DFT results

According to DFT (PBE), cubic C [#227] has a V/N of 6 Å³ per atom. Experiment gives it a volume of 5.67 Å³/atom (293 K, diffraction). At the DFT-LDA level, LiAg3H4F8 [R-3m] (at 1.5 GPa) shows a V/N of 11 Å³ per atom. According to DFT (PBEsol), tetragonal GaScN2 [#115] has a V/N of 13 Å³ per atom. According to DFT (PBEsol), tetragonal MoGeSi [#107] (under biaxial strain of -2.4% in the (110) plane) has a V/N of 14 Å³ per atom. According to PET-OMAD-S (machine-learned potential), B2 SnSb has a V/N of 26 Å³ per atom. Experiment gives SnSb (Fm-3m) a volume of 28.79 Å³/atom (diffraction). At the PET-OMat-S (machine-learned potential) level, rhombohedral CdZnSe2 [#160] shows a V/N of 27 Å³ per atom. At the PET-OMat-S (machine-learned potential) level, hexagonal CoSe [#194] shows a V/N of 15 Å³ per atom. In the lab, it shows a volume of 15.12 Å³/atom (diffraction). At the AM05+U level, orthorhombic YCuOS [#25] (at 15 GPa) shows a V/N of 15 Å³ per atom. At the DFT-LDA level, WC-type HfS shows a V/N of 16 Å³ per atom. According to MACE-MPA-0+D3(BJ) (machine-learned potential), monoclinic SnGeSi2O8 [#10] (under biaxial strain of -2.4% in the (001) plane) has a V/N of 9 Å³ per atom. At the MACE-MPA-0 (machine-learned potential) level, monoclinic Ge6SSe2Te3 [#5] (under biaxial strain of +1% in the (001) plane) shows a V/N of 26 Å³ per atom. According to DFT (PBEsol), cubic PtCoAl2 [#225] has a V/N of 13 Å³ per atom. At the DFT (PBEsol) level, cubic LiH [#225] (under biaxial strain of -2% in the (001) plane) shows a V/N of 8 Å³ per atom. In the lab, unstrained LiH (Fm-3m) shows a volume of 8.45 Å³/atom (diffraction). At the DFT (PBEsol) level, orthorhombic Pt3Ta2Se8 [#55] (under biaxial strain of -3% in the (001) plane) shows a V/N of 21 Å³ per atom. At the vdW-DF-cx level, simple cubic Bi shows a V/N of 34 Å³ per atom. Experiment gives Bi (R-3m) a volume of 35.07 Å³/atom (78 K, diffraction). At the rigid-ion Morse (force field) level, cubic BaTiO3 [Pm-3m] (+2.4% biaxial strain in the (001) plane) shows a V/N of 13 Å³ per atom. As measured, unstrained BaTiO3 (Pm-3m) has a volume of 13.14 Å³/atom (298 K, diffraction). According to r2SCAN meta-GGA, hexagonal HfN [#194] (under biaxial strain of -3% in the (0001) plane) has a V/N of 11 Å³ per atom. In the lab, unstrained HfN (Fm-3m) shows a volume of 11.53 Å³/atom (diffraction). According to MACE-MPA-0 (machine-learned potential), rhombohedral Bi2FeAlO6 [#146] (uniaxial strain ∥ [0001]: +2%) has a V/N of 13 Å³ per atom. According to MACE-MPA-0 (machine-learned potential), tetragonal RuNiAl2 [#123] (under biaxial strain of +0.8% in the (001) plane) has a V/N of 13 Å³ per atom. According to DFT (PBEsol), trigonal GeSiO4 [#150] (under biaxial strain of +1% in the (0001) plane) has a V/N of 17 Å³ per atom. According to DFT (PBE), Rb4HCl3 [P4/mmm] (-1% biaxial strain in the (100) plane) has a V/N of 35 Å³ per atom. According to PET-OMat-S (machine-learned potential), hexagonal NbVN2 [#174] (under biaxial strain of +1.5% in the (0001) plane) has a V/N of 10 Å³ per atom. At the DFT (PBE) level, L12 AuAg3 [Pm-3m] shows a V/N of 18 Å³ per atom. According to PET-MAD-S 1.6 (machine-learned potential), LiScN2I2 [P21/c] has a V/N of 28 Å³ per atom. At the vdW-DF-C09 level, monoclinic Hf2GeSiO8 [#12] shows a V/N of 11 Å³ per atom. According to DFT (PBEsol), tetragonal SrAl4 [#139] (under biaxial strain of -0.8% in the (100) plane) has a V/N of 22 Å³ per atom. At the DFT (PBEsol) level, cubic perovskite SrNbO3 [Pm-3m] shows a V/N of 13 Å³ per atom. In the lab, SrNbO3 (Pnma) shows a volume of 13.07 Å³/atom (diffraction). According to DFT-LDA, monoclinic Pb5Se2Te3 [#12] (under biaxial strain of +0.5% in the (001) plane) has a V/N of 30 Å³ per atom. At the rev-vdW-DF2 level, trigonal ZrTaSnSe6 [#156] (uniaxial strain ∥ [11-20]: +1%) shows a V/N of 24 Å³ per atom. According to PBE+U, monoclinic BaGdCl5 [#15] has a V/N of 27 Å³ per atom. According to MACE-MPA-0 (machine-learned potential), orthorhombic VNbO2Se2 [#65] has a V/N of 17 Å³ per atom. At the SevenNet-l3i5 (machine-learned potential) level, trigonal YScInN3 [#156] shows a V/N of 13 Å³ per atom.